PET-OMAD-S (machine-learned potential) predicts that Ru5Pt3 (Pmm2) has a volume of 13.9 Å^3/atom.
DFT-PBEsol gives monoclinic Ti2Sc2O7 (No. 12) a volume of 13.0 Å^3/atom.
DFT-PBE predicts that Ga3Al2As3Sb2 (I-4m2) (at 1.5 GPa) has a volume of 25.5 Å^3/atom.
DFT (r2SCAN) predicts that tetragonal MoWO6 (No. 129) ((001) biaxial strain, ε = -0.5%) has a volume of 14.0 Å^3/atom.
DFT (LDA) gives tetragonal Ag2LiNaSe2 (No. 99) a volume of 18.9 Å^3/atom.
PBE+D3 gives trigonal ZnCdMgS3 (No. 156) a volume of 22.4 Å^3/atom.
PET-OMAD-S (machine-learned potential) predicts that cubic GaAgK2Cl6 (No. 225) ((111) biaxial strain, ε = -0.5%) has a volume of 24.8 Å^3/atom.
Experiment gives SrSe (Fm-3m) at ambient pressure a volume of 30.23 Å³/atom (diffraction). rSCAN predicts that rock-salt strontium selenide (P = 2 GPa) has a volume of 29.6 Å^3/atom.
SevenNet-l3i5 (machine-learned potential) predicts that Heusler Ni2FeSi (No. 225) has a volume of 11.5 Å^3/atom.
DFT-PBE predicts that orthorhombic Al3Ag (No. 65) (uniaxial strain ε = -0.8% along [010]) has a volume of 16.7 Å^3/atom.
PET-MAD-S 1.6 (machine-learned potential) gives trigonal Pb5C3Ge2 (No. 156) (P = 0.5 GPa) a volume of 23.5 Å^3/atom.
MACE-MPA-0 (machine-learned potential) gives tetragonal NiPd2PtGe2 (No. 115) a volume of 15.0 Å^3/atom.
SevenNet-l3i5 (machine-learned potential) gives tetragonal Pt3Co3Fe2 (No. 115) a volume of 12.9 Å^3/atom.
DFT (r2SCAN) predicts that Sn3SiGe4 (P-43m) has a volume of 26.7 Å^3/atom.
DFT-PBE predicts that Zr9V4Rh (P63/mmc) has a volume of 19.9 Å^3/atom.
DFT (LDA) gives tetragonal PbOS (No. 129) a volume of 16.6 Å^3/atom.